GGA-PBEsol gives ZrAuGa in C2/m a cell volume per atom of 17.9 A^3/atom.
WC predicts that MnNb$_{5}$ in P4/mmm has an average DOS within approximately ±0.4 eV of the Fermi level of 1.024 states/eV per atom.
PBEsol0 gives greenockite (CdS) (uniaxially strained by -0.5% along [1$\bar{1}$00]) a calculated E$_{gap}$ of 2.46 eV. When unstrained CdS (P63mc) is measured, the band gap is 2.42 eV.
r²SCAN predicts that AlTi$_{3}$ in Fmmm has a cell volume per atom of 16.6 A^3/atom. Measurements on AlTi3 (P63/mmc) find a volume of 16.72 Å³/atom (300 K, diffraction).
r²SCAN predicts that Bi$_{2}$MgSrK$_{2}$ in P$\bar{4}$m2 has a lowest optical-branch frequency at the BZ center (negative for an imaginary mode) of 46.12 cm^-1.
PET-MAD-S 1.6 (machine-learned potential) predicts that Ba$_{4}$GeP in P4/mmm has a ΔH$_{f}$ of -0.85 eV/atom.
GGA-PBEsol predicts that Ti4NiCu in P4/mmm has an average DOS within approximately ±0.2 eV of the Fermi level of 0.629 states/eV per atom, a modulus of rigidity (Hill average) of 61.05 GPa, a polycrystalline Young's modulus (Hill) of 160.6 GPa, an elastic stiffness constant C$_{11}$ of 232.5 GPa, an elastic stiffness constant C$_{12}$ of 82.79 GPa and an elastic stiffness constant C$_{13}$ of 125.0 GPa.
HSE06 gives Zn$_{2}$HgCdTeSe$_{3}$ in Cm a ΔH$_{f}$ of -0.64 eV/atom.
GGA-PBEsol gives Cd4AsP7 in P2 a cell volume per atom of 22.1 A^3/atom.
r²SCAN predicts that PbNiScLi in F$\bar{4}$3m has a cell volume per atom of 16.2 A^3/atom.
HSE06 gives Pt$_{3}$Mo in I4/mmm a ΔH$_{f}$ of -0.31 eV/atom.
PBEsol0 gives HfSe$_{2}$ in Pca2$_{1}$ a calculated E$_{gap}$ of 2.07 eV. In the lab, HfSe2 (P-3m1) shows a band gap of 1.1 eV.